Computed values

| Crystal | Space group | System | Theory | Result | measured |
|---|---|---|---|---|---|
| GaAlNAs | P3m1 | Zn substituting for Ga, 25% Zn | PBEsol | lattice constant a 3.447 Å; lattice constant c 6.100 Å; mean distance from the doped site to its nearest neighbour 1.958 Å; change in volume per atom -2.283 % | - |
| Nd1 Ni2 Si2 | I4/mmm, no. 139 | - | PBEsol | lattice constant a 3.965 Å; lattice constant c 9.606 Å; density 6.990 g/cm³; mean distance to the nearest neighbour 2.452 Å; shortest distance between two atoms 2.299 Å | a = 4.019, c = 9.577 Å (diffraction) |
| Br3 Zr1 | P6$_{3}$/mcm, no. 193 | I$_{\mathrm{Br}}$, dopant: I, 5.56% | PBE+D3(BJ) | lattice constant a 6.781 Å; lattice constant c 6.207 Å; mean distance from the doped site to its 2 nearest neighbours 2.879 Å; change in volume per atom 2.008 % | - |
| La2 S1 Sb2 Te1 | P4/nmm, no. 129 | Br$_{\mathrm{S}}$, sublattice concentration 1/4 | PBE | lattice constant a 4.330 Å; lattice constant c 18.88 Å; mean distance from the doped site to its 5 nearest neighbours 3.125 Å; change in volume per atom 1.353 % | - |
| Pb1 S1 | I4/mmm, no. 139 | Sb$_{\mathrm{Pb}}$, 25% Sb-doped, under -0.5% (001) epitaxial strain | PBE | lattice constant a 4.228 Å; lattice constant c 5.938 Å; mean distance from the doped site to its 6 nearest neighbours 2.942 Å; change in volume per atom -1.309 % | - |
| Tl3NbS2Se2 | Fmm2 | under -2.4% of biaxial strain in the (001) plane (on the ordered crystal's own axes) | PBEsol | lattice constant a 10.21 Å; lattice constant b 10.97 Å; lattice constant c 7.845 Å | - |
| Cl1 In2 P1 Pd3 | R3m, no. 160 | - | PBEsol | lattice constant a 5.710 Å; lattice constant c 13.82 Å | - |
| Ge3 Si1 | P2/m, no. 10 | In$_{\mathrm{Ge}}$ (next to 3 Ge and 1 Si), sublattice concentration 1/24 | r²SCAN | lattice constant a 6.588 Å; lattice constant b 3.948 Å; lattice constant c 6.875 Å; mean distance from the doped site to its 4 nearest neighbours 2.565 Å; change in volume per atom 1.429 % | - |
| Ge1 Li2 Pb1 S4 | I$\bar{4}$2m, no. 121 | Al$_{\mathrm{Ge}}$, sublattice concentration 1/4 | r²SCAN | lattice constant a 6.461 Å; lattice constant c 8.017 Å; mean distance from the doped site to its 4 nearest neighbours 2.241 Å; change in volume per atom 0.111 % | - |
| Hf1 O6 Pb2 Sn1 | Pmm2, no. 25 | - | PBEsol | lattice constant a 4.098 Å; lattice constant b 8.154 Å; lattice constant c 4.167 Å; density 9.630 g/cm³; mean distance to the nearest neighbour 2.128 Å; mean distance from Hf to its 6 nearest neighbours 2.073 Å | - |
| CeOs4P12 | Im-3 | - | LDA | lattice constant a 8.035 Å | a = 8.063 Å (X-ray diffraction) |
| GaAlSb2 | P3m1 | Zn substituting for Al, 11.1% Zn | PBE | lattice constant a 4.381 Å; lattice constant c 7.214 Å; mean distance from the doped site to its 4 nearest neighbours 2.650 Å; change in volume per atom -0.461 % | - |